According to PBE, Pb2TiSnO6 (Fm-3m, No. 225) (remark: doubtful: the cell is unstable against strain in DFT) has a B0 of 159 GPa.

According to PBEsol, Ga2AlAs3 (P3m1, No. 156) has a B0 of 71 GPa.

At the PET-MAD-S 1.6 (machine-learned potential) level, Ti2Nb3N5 (C2/m, No. 12) shows a B0 of 273 GPa.

At the PBE level, Li6SnWS8 (P-42m, No. 111) (at the lattice parameters of Li6GeWS8) shows a B0 of 10 GPa.

According to AM05, wurtzite InP (P63mc, No. 186) has a B0 of 64 GPa. In experiments on InP (F-43m), the bulk modulus is 72.7 GPa.

At the MACE-MPA-0 (machine-learned potential) level, MgPbSn2O6 (R3, No. 146) shows a B0 of 108 GPa.

According to PBE, hexagonal ZnSe has a B0 of 57 GPa. Measurements on ZnSe (F-43m) find a bulk modulus of 61.8 GPa.

At the PET-OMat-S (machine-learned potential) level, Cr2HfTiN4 (P2/m, No. 10) shows a B0 of 250 GPa.

At the PET-MAD-S 1.6 (machine-learned potential) level, TiRuIrAl (P4mm, No. 99) shows a B0 of 199 GPa.

According to MEAM (force field), Co3Pd (C2/m) has a B0 of 268 GPa.

According to PBE, KYF4 (R-3m) has a B0 of 49 GPa.

At the PET-OMAD-S (machine-learned potential) level, WSeO6 (P4mm, No. 99) shows a B0 of 102 GPa.

At the SevenNet-l3i5 (machine-learned potential) level, TiTa2Nb2N5 (C2/m) shows a B0 of 309 GPa.

According to MACE-MPA-0 (machine-learned potential), B2 NiSi (Pm-3m, No. 221) has a B0 of 168 GPa. When NiSi (Pnma) is measured, the bulk modulus is 165 GPa (powder, 300 K, synchrotron X-ray diffraction in a diamond anvil cell).

At the rev-vdW-DF2 level, CdI2-type HfSe2 shows a B0 of 35 GPa.

At the PET-MAD-S 1.6 (machine-learned potential) level, Hg2STe (P3m1) shows a B0 of 43 GPa.